Cl substituting for Br (site 2 of 2) in Cs2TaSBr5 in I4mm (1 in 20) was studied in vdW-DF2, where its calculated widest gap near the Fermi level equals 1.742 eV and its calculated gap between filled and empty levels equals 1.742 eV. Pb substituting for B (site 2 of 5) in MgB7 in C2/m (1 in 56) was studied in optB88-vdW, where its calculated widest gap near the Fermi level equals 1.194 eV and its calculated gap between filled and empty levels equals 0.000 eV. When undoped MgB7 (Imma) is measured, the band gap is 1.9 eV (single crystal, UV-vis spectroscopy). Within DFT (PBEsol), monoclinic GaAl4As2Sb3 in Cm is found to have a calculated widest gap near the Fermi level of 0.704 eV and a calculated gap between filled and empty levels of 0.704 eV. Cl at the S position in monoclinic Cu2CdSiS2Se2 in C2 (1 of 8 replaced) was studied in r2SCAN meta-GGA, where its calculated widest gap near the Fermi level equals 0.863 eV and its calculated gap between filled and empty levels equals 0.000 eV. Within rVV10, a neutral I-on-Pb antisite in BaPb2I6 in R-3m (36-atom cell) is found to have a calculated widest gap near the Fermi level of 0.519 eV and a calculated gap between filled and empty levels of 0.193 eV. Neutral Zn on the Cd site (site 2 of 4) in trigonal MgCd4Zn3O8 in P3m1 (48-atom simulation cell) was studied in MS0, where its calculated widest gap near the Fermi level equals 0.242 eV and its calculated gap between filled and empty levels equals 0.242 eV. Within HSE06 hybrid DFT, a neutral vacant Ga site in orthorhombic InGa2AlAs4 in Amm2 (64-atom simulation cell) is found to have a calculated widest gap near the Fermi level of 0.975 eV and a calculated gap between filled and empty levels of 0.000 eV. Cd at the Bi position (site 1 of 2) in triclinic bismuth tantalate (1 of 4 replaced) was studied in HSE06 hybrid DFT, where its calculated widest gap near the Fermi level equals 3.017 eV, its calculated gap between filled and empty levels equals 0.770 eV, its net spin moment of the cell equals 1 μB and its largest spin moment on one atom equals 0.227 μB. Experimentally, undoped BiTaO4 (P-1) has a band gap of 3.06 eV (powder, UV-vis diffuse reflectance). hexagonal GaTe in P63/mmc was studied in N12-SX, where its calculated widest gap near the Fermi level equals 0.921 eV and its calculated gap between filled and empty levels equals 0.921 eV. Measurements on GaTe (P63/mmc) find a smallest direct gap of 1.45 eV (film, optical transmission). Pb at the Na position in orthorhombic Na2AgP in Cmcm (1 of 16 replaced) was studied in HSE06 hybrid DFT, where its calculated widest gap near the Fermi level equals 0.636 eV and its calculated gap between filled and empty levels equals 0.000 eV. Au at the Mn position in orthorhombic HMnNiO3 in Cmc2_1 (1 of 4 replaced) was studied in DD-RSH-CAM, where its calculated widest gap near the Fermi level equals 4.017 eV, its calculated gap between filled and empty levels equals 4.017 eV, its net spin moment of the cell equals 4 μB and its largest spin moment on one atom equals 3.577 μB. Within HSE06 hybrid DFT, Cd at the Cu position in orthorhombic YCuSnS3 in Ama2 (1 of 6 replaced) is found to have a calculated widest gap near the Fermi level of 2.093 eV and a calculated gap between filled and empty levels of 0.000 eV. Within HSE06 hybrid DFT, Si at the In position (site 1 of 2) in triclinic Cu2ZnIn2S5 in P1 (1 of 8 replaced) is found to have a calculated widest gap near the Fermi level of 1.197 eV and a calculated gap between filled and empty levels of 0.000 eV. cubic barium hexafluorostannate in Fm-3m was studied in optB86b-vdW, where its calculated widest gap near the Fermi level equals 5.779 eV and its calculated gap between filled and empty levels equals 5.779 eV. Within AK13, rhombohedral BaH2Ni3V2O10 in R-3m (remark: not the ground state) is found to have a calculated widest gap near the Fermi level of 1.157 eV and a calculated gap between filled and empty levels of 1.157 eV. rhombohedral Sc2GaAl2N5 in R-3m was studied in HISS, where its calculated widest gap near the Fermi level equals 3.021 eV and its calculated gap between filled and empty levels equals 3.021 eV. Within AM05, Zr at the Cd position in wurtzite cadmium sulphide in P6_3mc (1 of 18 replaced) (remark: doubtful: the moment doesn't fit the electron count, so bands are partly filled on this k-mesh) is found to have a calculated widest gap near the Fermi level of 1.286 eV and a calculated gap between filled and empty levels of 0.000 eV. Experimentally, undoped CdS (wurtzite, P63mc) has a band gap of 2.5 eV. A neutral O interstitial in trigonal BaPbOsO6 in P312 (27-atom simulation cell) was studied in r2SCAN meta-GGA, where its calculated widest gap near the Fermi level equals 0.727 eV and its calculated gap between filled and empty levels equals 0.727 eV. Within evGW@r²SCAN, Na substituting for Rb in RbI3 in Pnma (1 in 8) is found to have a calculated widest gap near the Fermi level of 4.283 eV and a calculated gap between filled and empty levels of 4.283 eV. rhombohedral GeBi2Te4 in R-3m was studied in HSE06 hybrid DFT, where its calculated widest gap near the Fermi level equals 1.058 eV and its calculated gap between filled and empty levels equals 1.058 eV. In experiments on it, the band gap is 0.2 eV. Within HSE06 hybrid DFT, trigonal InAl5P3Sb3 in P3m1 is found to have a calculated widest gap near the Fermi level of 0.315 eV and a calculated gap between filled and empty levels of 0.315 eV. Neutral S on the Au site (site 1 of 2) in orthorhombic Tl2Au4S3 in Pmmn (36-atom simulation cell) was studied in SCAN0 (remark: doubtful), where its calculated widest gap near the Fermi level equals 1.424 eV. Measurements on undoped Tl2Au4S3 (phase not stated) find a band gap of 1.63 eV (direct). A neutral vacant Zn site (site 2 of 3) in trigonal Zn6Se5Te in P31m (36-atom simulation cell) was studied in r2SCAN meta-GGA, where its calculated widest gap near the Fermi level equals 1.896 eV and its calculated gap between filled and empty levels equals 0.000 eV. Ga substituting for Ti in Ba2ZrTiO6 in Fm-3m (1 in 4) was studied in HSE06 hybrid DFT (remark: doubtful: the moment doesn't fit the electron count, so bands are partly filled on this k-mesh), where its calculated widest gap near the Fermi level equals 3.647 eV, its calculated gap between filled and empty levels equals 0.000 eV, its net spin moment of the cell equals 0.500 μB and its largest spin moment on one atom equals 0.066 μB. As measured, undoped Ba2ZrTiO6 (alloy, Pm-3m) has a band gap of 3.3 eV (diffuse reflectance).